Calculated properties

covellite CuS in P63/mmc
functional: rVV10
E_f: -0.23 eV per atom
measured: formation enthalpy = -0.275 eV/atom (hexagonal)

Be2SiO4 in R-3, #148
functional: PBE
clamped-ion dielectric permittivity ε(∞): 2.88

Sc3CrO6 in R-3
functional: r²SCAN+D4
a-axis lattice constant: 8.750 Å
unit-cell parameter c: 10.183 Å
measured: a = 8.82, c = 10.22 Å

Tb3Fe5O12 in Ia-3d
functional: vdW-DF-cx
E_f: -2.29 eV per atom

Cr5TlSe8 in C2/m, #12
functional: PBE+U
a-axis lattice constant: 19.311 Å
lattice constant b: 3.732 Å
unit-cell parameter c: 9.179 Å
angle between the a and c axes: 105.62 °
measured: a = 18.699, b = 3.594, c = 8.942 Å (diffraction, on the paper's own axes)

Magnéli phase V4O7
functional: r²SCAN+rVV10
cohesive energy (Ec): 6.33 eV per atom
measured: cohesive energy = 6.0567 eV per atom (triclinic, 0 K)

D03 GaFe3 in Fm-3m, #225
functional: HSE06+D3
a-axis lattice constant: 5.830 Å
measured: a = 5.812 Å

Cs2ZnGe3Se8 in P212121
functional: vdW-DF2
E_f: -0.66 eV per atom

chrysoberyl (Al2BeO4)
functional: B3LYP
B0: 228 GPa
measured: bulk modulus = 242 GPa (chrysoberyl, single crystal, isothermal, pressure derivative assumed 4, static compression)

NdB4 in P4/mbm, #127
functional: HSE06+D3
a-axis lattice constant: 7.143 Å
unit-cell parameter c: 4.066 Å
measured: a = 7.219, c = 4.102 Å (tetragonal)

CuCaP2O7 in P21/c, #14
functional: r²SCAN+D4
remark: in its own antiferromagnetic order
magnetic moment: 0.00 μ_B/atom

chalcopyrite AlCuS2 in I-42d, #122
functional: vdW-DF-cx
V/N: 18.3 Å³/atom
measured: volume = 18.57 Å³/atom (diffraction)

CsBiGeS4 in P21/c
functional: HSE06+D3
calculated minimum vertical gap between the valence and conduction bands: 2.73 eV

TbScO3 in Pnma
functional: HSE06
remark: 4f levels left out
calculated bandgap: 6.37 eV
measured: TbScO3 (Pnma): band gap = 5.61 eV (film, ellipsometry)

hcp Mg in P63/mmc, #194
functional: OFR2
B0: 41 GPa
measured: bulk modulus = 36 GPa (polycrystal, 293 K)

KAsSe2 in Cc, on the r2SCAN+rVV10 structure
functional: G0W0 and the Bethe-Salpeter equation, for the lowest exciton, which may be dark or indirect
remark: estimated for the indirect exciton, with the direct one at 2.55 eV
calculated Eg^opt: 2.46 eV